Simulation summary

Ba2NbZrO6 [P4/mmm, tetragonal] by SevenNet-0 (machine-learned potential) -> volume 14.9 Å^3/atom
Cu2O [Pn-3m, cubic], 6 GPa by PET-OMAD-S (machine-learned potential) -> volume 12.0 Å^3/atom; vs expt.: Cu2O (Pn-3m) at ambient pressure: volume = 12.97 Å³/atom (diffraction)
ZrPbSi2O8 [Pmmm, orthorhombic], 2.5 GPa by PET-MAD-S 1.6 (machine-learned potential) -> volume 10.7 Å^3/atom
Ga2AlN3 [P63mc] by DFT-PBE -> volume 11.4 Å^3/atom
H3Cu2O3Cl [R-3m, rhombohedral], under biaxial strain of +1.6% in the (10-10) plane by DFT-PBEsol -> volume 10.5 Å^3/atom; vs expt.: unstrained H3Cu2O3Cl (R-3m): volume = 10.50 Å³/atom (diffraction)
rock-salt MgSe [Fm-3m, cubic] by DFT-PBE -> volume 20.8 Å^3/atom
wurtzite SiC by optB86b-vdW -> volume 10.5 Å^3/atom; vs expt.: volume = 10.34 Å³/atom (diffraction)
Zr6GaAl5 [C2/m, monoclinic] by DFT-PBEsol -> volume 18.7 Å^3/atom
NdNi4Tl2In2 [P6_3/mmc, hexagonal] by DFT-PBE -> volume 19.0 Å^3/atom
TiPtAl2 [Fm-3m] by DFT-r2SCAN -> volume 14.9 Å^3/atom
NbP [I4_1md, tetragonal] by DFT-PBE -> volume 16.0 Å^3/atom
Mn2CoNi [Pmmm, orthorhombic], 12 GPa by DFT-PBEsol -> volume 10.1 Å^3/atom
fluorite-type CoSi2 [Fm-3m, cubic] by DFT-r2SCAN -> volume 12.5 Å^3/atom; vs expt.: volume = 12.87 Å³/atom (diffraction)
InGa3P3Sb [Pmm2], +2.4% uniaxial strain along [100] by optB88-vdW -> volume 25.0 Å^3/atom
L12 NbRu3 [Pm-3m], at 7.5 GPa by DFT-r2SCAN -> volume 14.3 Å^3/atom
CoCu [Cmme] by PET-OMat-S (machine-learned potential) -> volume 11.4 Å^3/atom